First-principles data

## BaAl2Te2Se2 in Pnc2
GGA-PBEsol results
directional harmonic mean hole mass ⟨1/mh*⟩⁻¹: 0.512 m_0
Hill shear modulus: 15.21 GPa
modulus of elasticity (Hill average): 38.32 GPa
VRH Poisson's ratio: 0.260
vL (polycrystal): 3.181 km s⁻¹

## SnCu3 in I4/mmm, no. 139
GGA-PBEsol results
ρph(300 K) in the ab plane: 5.321 uOhm cm
ρph(300 K) along c: 6.186 uOhm cm
dimensionless electron–phonon coupling λel-ph: 0.260
electronic mean free path at T = 300 K: 17.73 nm
measured: SnCu3 (phase not stated): resistivity = 8.93 μΩ cm (298 K), resistivity = 8.9 μΩ cm

## ordered Mg0.5Cd0.5O in R-3m, no. 166, +2% biaxial strain parallel to (0001)
HSE results
volume: 11.5 Å3/atom

## IrErSi3 in I4mm, no. 107
r²SCAN results
formation energy: -0.76 eV atom⁻¹

## PdTi2N in P63/mmc, no. 194
PET-MAD-S 1.6 (machine-learned potential) results
volume: 12.6 Å3/atom

## Cs2NaFeCl6 double perovskite in Fm-3m
mBEEF results
magnetic moment: 0.50 Bohr magnetons per atom

## PtRuLa2Si6 in Amm2, no. 38
PET-OMat-S (machine-learned potential) results
formation energy: -0.79 eV atom⁻¹

## Au6PdIn in I4/mmm, no. 139
PET-OMat-S (machine-learned potential) results
remark: without LO-TO splitting
maximum zone-center phonon frequency (no LO-TO splitting): 141 cm^-1

## ordered In0.2Al0.8P in R3m, no. 160, -0.5% biaxial strain parallel to (0001)
GGA-PBEsol results
volume: 21.2 Å3/atom

## Al2ZnSe4 in P-42m, no. 111
r²SCAN results
lattice constant a: 5.450 Å
c-axis length: 5.638 Å
ρ_calc: 4.316 g/cc
average distance from each atom to its closest neighbor: 2.417 Å
shortest center-to-vertex distance in the Zn coordination polyhedron: 2.459 Å
longest Zn–X distance (X = first-shell neighbor): 2.459 Å
measured: Al2ZnSe4 (I-4): density = 4.37 g/cm³ (direct experimental density, not x-ray)

## Sn2Rh in Fm-3m, no. 225, -1% biaxial strain parallel to (001)
r²SCAN results
remark: without LO-TO splitting
maximum zone-center phonon frequency (no LO-TO splitting): 165 cm^-1

## fcc Ir, under uniaxial strain of -2.25% in the [111] direction
MEAM (force field) results
volume: 14.0 Å3/atom
measured: unstrained Ir (Fm-3m): volume = 14.15 Å³/atom (diffraction)

## w-BN in P63mc, no. 186, ε = +2.4% along [1-100], all other strain components zero
PET-OMat-S (machine-learned potential) results
strain energy: 9.460 meV atom⁻¹
tension-positive uniaxial stress: 20.59 GPa

## SnCuYSe2S in Cc, no. 9
GGA-PBEsol results
remark: doubtful
average ε∞: 11.81
isotropically averaged refractive index n(λ → ∞): 3.437

## AlY4Mg3 in P4/mmm, no. 123
LDA results
volume: 24.9 Å3/atom

## Li2BeBr4 in I-42m, no. 121
r²SCAN results
lattice constant a: 5.982 Å
c-axis length: 10.29 Å
ρ_calc: 3.089 g/cc
average distance from each atom to its closest neighbor: 2.293 Å

## SnCuRh2 in P4/mmm, no. 123
HISS+SOC results
calculated band gap: 0.00 eV

## Ta2YScO8 in P2, no. 3
r²SCAN results
volume: 12.2 Å3/atom

## AlAgS2 in Pna21, no. 33, at 2 gigapascals
r2SCAN+D4 results
remark: without LO-TO splitting
maximum zone-center phonon frequency (no LO-TO splitting): 481 cm^-1

## Ag2Hf in P4/nmm, no. 129, at 5 gigapascals
GGA-PBEsol results
near-Fermi-level density of states (DOS, window half-width ≈ 0.2 eV): 0.356 states/eV per atom

## GaIn2Ag3O6 in C2/m, no. 12
OFR2 results
volume: 13.7 Å3/atom

## KAlSe2 in C2
GGA-PBEsol results
volume: 33.5 Å3/atom

## K4Br2IClF4 in Amm2, no. 38
r2SCAN+SOC results
me*: 1.26 m_0

## PbHfSe3Te in P3m1, no. 156
rVV10 results
near-Fermi-level density of states (DOS, window half-width ≈ 0.2 eV): 0.310 states/eV per atom
Hill shear modulus: 11.57 GPa
modulus of elasticity (Hill average): 31.00 GPa
single-crystal elastic constant C11: 76.63 GPa
single-crystal elastic constant C12: 26.06 GPa
single-crystal elastic constant C13: 17.75 GPa

## SnScTe in P4/nmm, no. 129, -0.5% biaxial strain parallel to (001)
SevenNet-0 (machine-learned potential) results
strain energy: 0.438 meV atom⁻¹
average in-plane stress (tensile positive): -0.565 GPa

## GaAl3Y4O12 in P-1, no. 2
r²SCAN results
highest zone-center phonon frequency of the computed cell: 723.7 cm^-1
energy relative to the composition-weighted average of YGaO3 and YAlO3 in their Pnma forms: 4.485 meV atom⁻¹

## SnPb4S4Se in R-3m, no. 166, -2% biaxial strain parallel to (0001)
PET-MAD-S 1.6 (machine-learned potential) results
volume: 26.4 Å3/atom

## In4AlAs5 in R3m
GGA-PBEsol results
formation energy: -0.22 eV atom⁻¹

## VZnAgS2O2 in C2, no. 5
BLYP results
remark: doubtful: it includes the strain energy of another functional's geometry
formation energy: -1.20 eV atom⁻¹

## SnCu4SiS6 in Cm, no. 8, -2.4% biaxial strain parallel to (001)
HSE results
lattice constant a: 6.378 Å
cell length b: 11.01 Å
c-axis length: 6.321 Å
ρ_calc: 4.439 g/cc
average distance from each atom to its closest neighbor: 2.224 Å
shortest center-to-vertex distance in the Sn coordination polyhedron: 2.343 Å

## ordered Sc0.5Ga0.5N in C2/m, no. 12
GGA-PBEsol results
volume: 10.4 Å3/atom

## AgTi4 in I4/mmm, no. 139
HSE results
formation energy: 0.03 eV atom⁻¹